| Crystal | Space group | System | Method | Remark | Result | observed |
|---|---|---|---|---|---|---|
| Pt2PdRuGe4 | Pm, #6 | - | GGA-PBEsol | - | density 11.72 g/cm³; mean distance to the nearest neighbour 2.472 Å; lattice constant a 5.556 Å; lattice constant b 3.646 Å; lattice constant c 6.213 Å; β of the conventional cell 90.29 ° | - |
| Sn4S4Te3Se | - | two-dimensional structure | GGA-PBEsol | - | work function 4.79 eV | - |
| GaB4P4As | R3m, #160 | - | SevenNet-0 (machine-learned potential) | - | energy of formation -0.22 eV/atom | - |
| PdFeZrSi2 | I-4m2, #119 | - | GGA-PBE | - | volume 14.8 Å³/atom | - |
| WO3 | Pbca, #61 | - | GGA-PBE | doubtful | hole mass (harmonic mean over directions) 1.676 m_e | - |
| Cd2LiRbCl6 | P4/mmm, #123 | at 3 GPa | GGA-PBE | - | calculated band gap 1.91 eV | - |
| CuSrOTe | Cmcm, #63 | - | MACE-MPA-0 (machine-learned potential) | doubtful: it relaxed to a cell whose proportions differ from the given one's by over 8%; without LO-TO splitting | top optical phonon 568 cm-1 | - |
| Ge2As2Te5 | P-3m1 | -1.2% biaxial strain in the (0001) plane | rVV10 | - | mean electron mass 0.07 m_e | - |
| Pd3Ag3Sn2 | Pmm2 | +3% biaxial strain in the (001) plane, other dimensions held | MACE-MPA-0 (machine-learned potential) | - | energy relative to the unstrained cell 18.19 meV/atom; mean in-plane stress, positive in tension 4.986 GPa | - |
| Al12NiDy2 | P4/nbm, #125 | - | GGA-PBE | - | energy of formation -0.29 eV/atom | - |
| K4AsF | R-3m | - | PBE+D3(BJ) | - | hole mass (harmonic mean over directions) 1.357 m_e | - |
| SnZnN2 | F-43m, #216 | - | GGA-PBEsol | doubtful: it includes the strain energy of another functional's geometry | energy relative to the R3m order 7.796 meV/atom | - |
| MoWFe2Ga4Ge4 | I-42m | - | DFT-LDA | - | net moment 0.33 μB/atom | - |
| Zn2CdO3 | Imm2, #44 | +1.5% isotropic strain within the (001) plane | r²SCAN | - | energy relative to the unstrained cell 1.300 meV/atom; mean in-plane stress, positive in tension 1.039 GPa | - |
| B2NAs | P-6m2, #187 | - | GFN1-xTB (tight binding) | doubtful: it relaxed to a cell whose proportions differ from the given one's by over 8% | volume 13.7 Å³/atom | - |
| NaPO3 | R-3c, #167 | -1.5% isotropic strain within the (0001) plane | r²SCAN | - | volume 13.0 Å³/atom | unstrained NaPO3 (P21/c): volume 13.00 Å³/atom (diffraction) |